Computed values

PET-MAD-S 1.6 (machine-learned potential) predicts that NaLiAgSb in F-43m (remark: without LO-TO splitting) has a highest phonon wavenumber at q = 0 (without LO–TO splitting) of 256 1/cm.
r2SCAN predicts that Cs<sub>2</sub>SrCdCl<sub>6</sub> in Fm-3m (+1.6% biaxial strain parallel to (110)) has a mean atomic volume of 33.0 A^3/atom.
HSE06 predicts that LaCoNiP<sub>2</sub> in I-4m2 (+1% biaxial strain parallel to (001)) has a magnetic moment of 0.44 Bohr magnetons per atom.
M06-2X gives PtPdSe4 in P21/c (+1.5% biaxial strain in the (001) plane) a calculated E<sub>g</sub>^dir of 3.777 eV.
LAK predicts that VMo<sub>2</sub>AlC<sub>2</sub> in P6<sub>3</sub>/mmc (lattice fixed to that of TiMo<sub>2</sub>AlC<sub>2</sub>) has a density of states within about 0.4 eV of the Fermi energy of 0.610 states/eV per atom.
rVV10 gives ClF<sub>3</sub> in Cmc2<sub>1</sub> (remark: without LO-TO splitting) a highest phonon wavenumber at q = 0 (without LO–TO splitting) of 663 1/cm.
r2SCAN gives LiTiRuAs in F-43m (remark: doubtful) an electron effective mass m* of 0.75 m0.
LDA gives K<sub>4</sub>CdAs<sub>2</sub> in R-3m a mean atomic volume of 35.0 A^3/atom. Experimentally, it has a volume of 38.42 Å³/atom (diffraction).
LDA predicts that GaBP<sub>2</sub> in P-4m2 (uniaxial strain ε = +1% along [001]) has a calculated E<sub>g</sub>^dir of 0.702 eV.
PBEsol gives L10 PtCd a density of states within about 0.2 eV of the Fermi energy of 0.274 states/eV per atom, a mean Fermi velocity ⟨v<sub>F</sub>⟩ of 10.19 10⁵ m/s, a direction-averaged Drude plasma frequency of 7.184 eV, a Drude ħω_p (ab-plane component) of 6.626 eV, a Drude ħω_p (c-axis component) of 8.187 eV and a direction-averaged ρλ of 10.84 10⁻¹⁶ Ω m².
mBEEF predicts that FePtAl<sub>2</sub> in P4/mmm has a heat of formation of -0.84 eV per atom.
BEEF-vdW predicts that Fe<sub>2</sub>CoPb in F-43m has a density of states within about 0.2 eV of the Fermi energy of 0.888 states/eV per atom, a mean Fermi velocity ⟨v<sub>F</sub>⟩ of 2.902 10⁵ m/s, a near-E<sub>F</sub> spin polarization of -49.32 %, a VRH shear modulus G of 38.13 GPa, an E<sub>VRH</sub> of 103.3 GPa and a second-order elastic constant C<sub>11</sub> of 141.5 GPa.
r2SCAN gives Ca<sub>3</sub>N<sub>2</sub> in P-3m1 (-2.4% biaxial strain parallel to (10-10)) a strain energy of 3.051 meV/atom and an average in-plane normal stress (+ tensile, − compressive) of -1.154 GPa.
r2SCAN gives Ba<sub>2</sub>BiSbO<sub>6</sub> in C2/m (uniaxial strain ε = +1% along [100]) a unit-cell parameter a of 10.57 Å, a lattice parameter b of 6.029 Å, a lattice parameter c of 6.107 Å, a density of 7.378 g/cm^3, a mean NN distance of 2.180 Å and a shortest O–neighbor distance in the first coordination shell of 2.001 Å.
HSE06 gives Hf<sub>2</sub>InC MAX phase in P6<sub>3</sub>/mmc (at 16 GPa) a calculated band-gap energy of 0.00 eV. In the lab, Hf2InC (211 MAX phase, P63/mmc) at ambient pressure shows a band gap of 0 eV (a metal, no gap).
HSE06 predicts that MgLaNS in R3m has a calculated band-gap energy of 3.30 eV.
r2SCAN predicts that GaAlAsBi in P3m1 (lattice fixed to that of GaAlAsSb) has a mean NN distance of 2.518 Å and a Bi-site bond length averaged over the 4 nearest neighbours of 2.638 Å.
r2SCAN predicts that PbSi<sub>3</sub>CGe<sub>3</sub> in Pmm2 has a mean atomic volume of 20.3 A^3/atom.
vdW-DF3-opt1 gives SrBa<sub>2</sub>PbTeSe<sub>3</sub> in Pm a calculated band-gap energy of 1.96 eV.
r2SCAN predicts that CoSn<sub>2</sub> in Fm-3m has a bulk modulus K of 102 GPa.
HSE06 predicts that WTiSi in Pmmn (lattice fixed to that of WMoSi) has a calculated band-gap energy of 0.00 eV.
LDA+SOC gives SnSi<sub>4</sub>C in Imm2 a calculated band-gap energy of 0.00 eV.
PBEsol predicts that NaZnSb in P6<sub>3</sub>mc has a VRH shear modulus G of 30.41 GPa, an E<sub>VRH</sub> of 74.35 GPa, a second-order elastic constant C<sub>11</sub> of 90.05 GPa, a second-order elastic constant C<sub>12</sub> of 32.06 GPa, a second-order elastic constant C<sub>13</sub> of 24.42 GPa and a second-order elastic constant C<sub>33</sub> of 66.26 GPa.
PBEsol predicts that ordered YNi<sub>2</sub>SiAs<sub>0.5</sub>P<sub>0.5</sub> in Amm2 has a calculated band-gap energy of 0.00 eV.